Calculated properties

Calculations on RuMo3Si8 (space group Cmmm) (+2% uniaxial strain along [010]) with DFT (PBE) yield a N(E) within ~0.4 eV of E_F of 0.367 states/eV per atom.
Calculations on CdZnTe2 (space group P3m1) (at 1.5 GPa) with DFT (PBEsol) yield a volumetric change of -3.064 %.
Calculations on MnFeIn4O8 (space group F-43m) (+2% biaxial strain in the (001) plane) with AM05 (remark: not the ground state) yield a maximum local spin moment of 3.962 μB.
Calculations on HfSi₂C₃ (space group P3m1, no. 156) with DFT (PBEsol) yield a N(E) within ~0.2 eV of E_F of 0.289 states/eV per atom.
With PBE+D3(BJ), we obtain for Ti₂Sn₂S₇Se (space group P3m1, no. 156) (-1.2% uniaxial strain along [1-100]) a length of lattice vector a of 3.511 Å, a length of lattice vector c of 23.23 Å, a crystallographic density D_x of 4.231 g/cm^3, an avg. NN distance r_NN of 2.494 Å, a minimum first-shell distance around Ti of 2.411 Å and a distance from Ti to its farthest first-shell neighbor of 2.593 Å.
In experiments on unstrained ZnS (F-43m), the highest zone-centre phonon is 278 cm⁻¹ (at 16 K, by Raman scattering). Calculations on zinc-blende ZnS (+3% biaxial strain in the (001) plane) with BLYP (remark: without LO-TO splitting) yield a highest optical phonon frequency at Γ of 228 cm-1.
With DFT (PBEsol), we obtain for intermetallic Fe₃Ni₄ (space group C2/m, no. 12) a net magnetic moment μ of 1.48 μB per atom.
With r2SCAN meta-GGA, we obtain for the titanium nickel germanide TiNiGe₂ (space group Pmn2₁, no. 31) (-2.25% biaxial strain in the (001) plane) a cell volume per atom of 14.3 Å³ per atom.
With DFT-LDA, we obtain for CuPt-ordered GaP₀.₅As₀.₅ a G_VRH of 50.89 GPa, a Hill-averaged Young's modulus of 126.3 GPa, an elastic stiffness constant C11 of 157.6 GPa, an elastic stiffness constant C12 of 47.60 GPa and an elastic stiffness constant C13 of 38.15 GPa.
With PBE+D3, we obtain for MgZnTe2 (space group P-4m2) an E_f of -0.62 eV per atom.
With r2SCAN meta-GGA, we obtain for the indium gallium aluminum nitride In₂Ga₅AlN₈ (space group P3m1, no. 156) a calculated E_g^dir of 0.872 eV.
With DFT (PBEsol), we obtain for Ga₂AlBAs₄ (space group P3m1, no. 156) (-4.5% uniaxial strain along [1-100], other dimensions held) a lowest zone-centre optic mode frequency (negative when imaginary) of 44.76 cm-1.
With PBEsol+U, we obtain for TeMoO₆ (space group P4/mmm, no. 123) (at 7.5 GPa) a calculated band-gap energy of 0.00 eV.
With DFT (PBEsol), we obtain for MgCd2ZnS4 (space group P3m1) (-1% uniaxial strain along [1-100]) an electron effective mass of 0.17 m0.
In experiments on unstrained CrVO4 (Cmcm), the ordered moment is 2.1 μB (powder, for Cr, 4.2 K, low-resolution neutron diffraction). With r2SCAN meta-GGA, we obtain for the chromium vanadium oxide CrVO₄ (space group Cmmm, no. 65) (-3% uniaxial strain along [001]) a N(E) within ~0.2 eV of E_F of 0.306 states/eV per atom, a spin polarization near the Fermi level of 99.96 % and a maximum local spin moment of 2.469 μB.
Calculations on α-BeCl₂ (+2% biaxial strain in the (100) plane, other dimensions held) with DFT-LDA yield an orientationally averaged effective hole mass (harmonic average) of 3.042 m0.